Calculated properties

Formula  Symmetry  Case  Method  Remark  Result  experiment
monoclinic Al<sub>3</sub>InSb<sub>4</sub>  Cm  -  r²SCAN  -  formation energy per atom -0.26 eV/atom  -
rhombohedral NSc<sub>3</sub>  R-3c  -  DFT-LDA  -  DOS near E<sub>F</sub> (about ±0.2 eV) 1.373 states/eV per atom  -
hexagonal Hf<sub>3</sub>N  P6<sub>3</sub>22  -  r²SCAN  -  formation energy per atom -1.05 eV/atom  -
trigonal Al<sub>5</sub>As<sub>5</sub>GaSb  P3m1  -3% biaxial strain parallel to (0001)  GGA-PBEsol  -  min. optical phonon freq. at Γ (imag. as negative) 35.11 cm^-1  -
CdBeSSe  Pmn21  +0.8% biaxial strain in the (001) plane  r²SCAN  without LO-TO splitting  highest Γ-point phonon frequency 556 cm^-1  -
cubic MoSnW<sub>6</sub>  Pm-3  -  r²SCAN  -  ρ(300 K) 34.6 μΩ cm  -
orthorhombic magnesium metastannate  Amm2  -  MS1  -  volume per atom 16.9 Å^3/atom  -
trigonal hafnium ditelluride  P-3m1  -  GGA-PBEsol  -  volume per atom 28.7 Å^3/atom  -
trigonal InN<sub>6</sub>Sc<sub>2</sub>Y<sub>3</sub>  P3m1  -  GGA-PBEsol  doubtful  ε<sub>s</sub> 64.5  -
monoclinic O<sub>8</sub>PtSSe  Cm  +1.6% biaxial strain parallel to (010)  r2SCAN+D3(BJ)  -  min. optical phonon freq. at Γ (imag. as negative) 77.64 cm^-1  -
ZrMoP  P-62m  -  r²SCAN  -  ρ(300 K) 53.6 μΩ cm  -
HgCu4  I4/m  -1% uniaxial strain along [110]  r²SCAN  -  min. optical phonon freq. at Γ (imag. as negative) 103.4 cm^-1  -
ScAg2Ga2  I4/mmm  on the lattice of YAg2Ga2  r²SCAN  -  average nearest-neighbor distance 2.639 Å; average distance from the Sc site to its 16 nearest neighbors 3.335 Å  -
triclinic Al<sub>2</sub>Be<sub>2</sub>N<sub>3</sub>P<sub>3</sub>Si<sub>2</sub>  P1  -  evGW0@r2SCAN  -  theoretical electronic band gap 1.96 eV  -
MnP-type tungsten phosphide  -  under biaxial strain of +2% in the (010) plane, other dimensions fixed  r²SCAN  -  theoretical electronic band gap 0.00 eV  unstrained WP (Pnma): band gap 0 eV (a metal, no gap)
orthorhombic BaSSe  Cmcm  -  HSE06+D3  -  volume per atom 30.4 Å^3/atom  -
monoclinic Al<sub>2</sub>GaIn<sub>5</sub>N<sub>8</sub>  Cm  -  r²SCAN  -  mass density 6.179 g/cc; average nearest-neighbor distance 1.998 Å; lattice parameter a 22.15 Å; b-axis length 3.361 Å; length of lattice vector c 5.871 Å; cell angle beta (conventional cell) 95.19 degrees  -
AlGa3Se4F4  P3m1  on the lattice of AlGa3S4F4  rVV10  -  min. optical phonon freq. at Γ (imag. as negative) 52.45 cm^-1  -
LaCuO2  P63/mmc  +0.5% biaxial strain in the (0001) plane  GGA-PBEsol  -  strain energy per atom 0.338 meV atom⁻¹; half-trace of the in-plane stress tensor (compression negative) 0.863 GPa  -
rhombohedral Al<sub>3</sub>CuTi<sub>2</sub>  R-3m  +2.25% biaxial strain parallel to (11-20)  GGA-PBEsol  -  theoretical electronic band gap 0.00 eV  -
trigonal BaCa<sub>2</sub>Sb<sub>2</sub>  P-3m1  -  r²SCAN  -  formation energy per atom -1.29 eV/atom  -
ZrTiCl5F  I4mm  -  SOGGA  not the ground state  DOS near E<sub>F</sub> (about ±0.4 eV) 0.467 states/eV per atom; degree of spin polarisation around E<sub>F</sub> 69.06 %; largest atomic spin magnetic moment 1.332 Bohr magnetons  -
cubic Ag<sub>3</sub>Pt  Pm-3m  uniaxial strain ε = +1% along [111]  EAM (force field)  -  volume per atom 16.0 Å^3/atom  -
tetragonal AuPt<sub>5</sub>  P4/mmm  -  DFT-LDA  -  formation energy per atom 0.03 eV/atom  -